Simulation summary

| Compound | Space group | Case | measured | Theory | Remark | Result |
|---|---|---|---|---|---|---|
| magnesium tin sulfide (MgSn3S4) | No. 166 | - | - | r2SCAN meta-GGA | - | atomic volume 23.0 Å³/atom |
| Mg2Hg2S3Se | No. 160 | - | - | PET-OMAD-S (machine-learned potential) | - | single-crystal elastic constant C44 11.87 GPa; Poisson's ratio (Hill) 0.381; vL (polycrystal) 3.718 km/s; transverse wave speed cT in a polycrystalline solid 1.630 km/s; Debye characteristic temperature from elastic data 187.9 K |
| barium strontium zirconium oxide (BaSrZr2O6) | No. 38 | - | - | GGA-PBEsol | - | E_f -3.39 eV atom⁻¹ |
| C5H8BrIN2OTe | No. 2 | - | - | r²SCAN+D3(BJ) | - | atomic volume 13.8 Å³/atom |
| intermetallic Ba6NiCu | No. 163 | - | - | GGA-PBEsol | - | E_f 0.03 eV atom⁻¹ |
| CoNiAl2 | P21/m | - | - | r2SCAN meta-GGA | - | E_f -0.30 eV atom⁻¹ |
| AlGa2N3 | Cmc21 | -4.5% uniaxial strain along [001], other dimensions held | AlGa2N3 (alloy, P63mc): band gap 4.09 eV (film, photoluminescence peak) | HSE06@PBE | - | calculated bandgap 4.24 eV |
| CuGe2As3 | No. 44 | - | - | PET-OMat-S (machine-learned potential) | - | K0 61 GPa |
| barium calcium tin oxide (BaCaSnO4) | No. 36 | - | - | HSE06 hybrid DFT | - | theoretical density 5.663 g/cm³; ⟨dNN⟩ 2.161 Å; lattice constant a 5.780 Å; unit-cell edge length b 12.59 Å; c 5.806 Å; avg. NN distance at the Ca site (8 neighbors) 2.710 Å |
| Zr3Pd2NiAl3 | P-62m | +1% uniaxial strain along [11-20], other dimensions held | - | GGA-PBEsol | - | calculated bandgap 0.00 eV |
| intermetallic Ti7W6 | No. 166 | - | - | SevenNet-l3i5 (machine-learned potential) | - | arithmetic mean of the Voigt and Reuss shear moduli 32.00 GPa; isotropic Young's modulus in the Voigt–Reuss–Hill (VRH) scheme 90.14 GPa; single-crystal elastic constant C11 261.4 GPa; single-crystal elastic constant C12 150.3 GPa; single-crystal elastic constant C13 128.9 GPa; single-crystal elastic constant C33 179.8 GPa |
| Pb2Ge3C | No. 8 | under 4 GPa pressure | - | r2SCAN meta-GGA | - | longest Pb–neighbour distance in the first coordination sphere 2.355 Å; relative volume change -5.582 % |
| ordered ZrS0.2Se1.8 | No. 156 | - | - | rVV10 | - | arithmetic mean of the Voigt and Reuss shear moduli 22.63 GPa; isotropic Young's modulus in the Voigt–Reuss–Hill (VRH) scheme 56.10 GPa; single-crystal elastic constant C11 108.5 GPa; single-crystal elastic constant C12 24.27 GPa; single-crystal elastic constant C13 11.77 GPa |
| Zr2PtPdGa2 | P-6m2 | - | - | rSCAN | doubtful: it includes the strain energy of another functional's geometry | E_f -0.89 eV atom⁻¹ |
| C20H14F4O4 | No. 2 | - | - | rVV10 | - | frequency of the lowest Γ-point optical mode (negative values denote imaginary frequencies) 34.39 1/cm |
| Ga4AlPN6 | No. 146 | - | - | r2SCAN meta-GGA | - | average electron effective mass 0.49 mₑ |
| hafnium zirconium nitride (HfZr2N) | No. 71 | +1.5% (001) biaxial strain | - | GGA-PBEsol | - | atomic volume 18.0 Å³/atom |
| YCd3 | Cmcm | at 2 GPa | YCd3 (Cmcm) at ambient pressure: volume 23.13 Å³/atom (diffraction) | HISS | - | atomic volume 24.3 Å³/atom |
| Na2NiS2 | Ibam | - | - | PET-OMat-S (machine-learned potential) | not the ground state | atomic volume 19.9 Å³/atom |
| yttrium scandium indium nitride (YSc3InN5) | No. 44 | - | - | MACE-MPA-0 (machine-learned potential) | - | K0 177 GPa |
| Rb2MgCl2Br2 | No. 139 | - | - | HSE06 hybrid DFT | - | calculated smallest direct gap 5.791 eV |
| KRbSe2O8F2 | No. 1 | -3% (010) biaxial strain, out-of-plane dimension fixed | - | r2SCAN meta-GGA | - | energy difference ΔE with respect to the unstrained lattice 6.512 meV/atom; mean in-plane stress (negative in compression) -1.716 GPa |
| rammelsbergite (NiAs2) | Pnnm | +2.25% biaxial strain in the (001) plane | - | PET-OMat-S (machine-learned potential) | - | energy difference ΔE with respect to the unstrained lattice 7.492 meV/atom; mean in-plane stress (negative in compression) 3.061 GPa |
| SmSc2O4Cl | No. 123 | - | - | SOGGA | - | atomic volume 14.9 Å³/atom |